Computed values

## tetragonal Ag2Gd (I4/mmm, #139)
r2SCAN+rVV10 results
largest atomic moment: 7.14 μB
magnetisation: 0.00 T
size of the spin polarisation at Fermi level: 0.0 %
lead of parallel spins over the best other order: -13 meV per magnetic atom

## cubic RbI2Br (P213, #198)
r2SCAN+rVV10 results
density: 4.22 g/cm³
energy above competing phases: 27 meV/atom
cohesive energy: 2.29 eV/atom

## tetragonal TaSrRbO4 (P4/nmm, #129)
r²SCAN results
energy of formation: -2.98 eV/atom

## full-Heusler SnPd2Sc
r²SCAN results
bulk modulus: 137 GPa

## triclinic Mn3Ni2O8 (P-1, #2)
r2SCAN+U results
density: 5.42 g/cm³
energy above competing phases: 27 meV/atom

## rhombohedral Y2GeI2 (R-3m, #166)
r2SCAN+D4 results
density: 5.08 g/cm³
energy above competing phases: -58 meV/atom

## orthorhombic AuRbCO3 (Pmma, #51)
HSE06+D3 results
calculated least direct gap: 2.00 eV
density: 5.90 g/cm³

## LaB2C2 (P4/mbm)
r²SCAN results
density: 5.27 g/cm³
energy above competing phases: -103 meV/atom
cohesive energy: 6.83 eV/atom
states at Fermi level: 0.18 per eV per atom

## SrPtSb-type PtBaAs, nonmagnetic calculation
r2SCAN+rVV10 results
volume: 25.6 Å³/atom

## cubic OsCoTaGe (F-43m, #216)
r²SCAN results
density: 14.59 g/cm³
energy above competing phases: 74 meV/atom
cohesive energy: 6.37 eV/atom

## tetragonal HgTl2SiS4 (I-42m, #121)
r2SCAN+rVV10 results
net moment: 0.00 μB/atom

## triclinic TlSbSe2 (P-1, #2)
r2SCAN+rVV10 results
bulk modulus: 26 GPa

## Mn3SbO6 (P1)
r2SCAN+U results
net moment: 0.40 μB/atom

## orthorhombic Cr4Sr5O9 (Amm2, #38)
r2SCAN+U results
density: 5.03 g/cm³

## hexagonal Be3Rh (P63/mmc, #194)
r²SCAN results
volume: 9.3 Å³/atom

## cubic Ru2ScPa (Fm-3m, #225)
r²SCAN results
density: 10.82 g/cm³
energy above competing phases: 138 meV/atom
cohesive energy: 6.29 eV/atom
states at Fermi level: 0.83 per eV per atom

## Rb2TlInS4 (C222)
r2SCAN+rVV10 results
volume: 27.5 Å³/atom

## tetragonal Li2KRbO2 (P4/nmm, #129)
r²SCAN results
density: 3.30 g/cm³
energy above competing phases: 26 meV/atom
cohesive energy: 3.26 eV/atom

## cubic BiSr3N (Pm-3m, #221)
r²SCAN results
energy of formation: -1.07 eV/atom

## hexagonal Li3As (P63/mmc, #194)
r²SCAN results
volume: 15.9 Å³/atom
experimental value: volume 16.27 Å³/atom (diffraction)

## tetragonal Nb7Zr2Se (P4/mmm, #123)
r2SCAN+rVV10 results
density: 8.20 g/cm³
energy above competing phases: 103 meV/atom
cohesive energy: 6.43 eV/atom
states at Fermi level: 0.95 per eV per atom

## LiCu3P8 (P-1)
HSE06 results
net moment: 0.00 μB/atom

## hexagonal Ni2U (P6/mmm, #191)
r²SCAN results
remark: the magnetic order is undecided
largest atomic moment: 0.36 μB
magnetisation: 0.00 T
size of the spin polarisation at Fermi level: 0.0 %
lead of parallel spins over the best other order: -1.5 meV per magnetic atom
experimental value: Ni2U (P63/mmc): saturation moment per atom 0.04 μB

## triclinic PdMgF6 (P-1, #2)
r2SCAN+rVV10 results
energy above competing phases: 49 meV/atom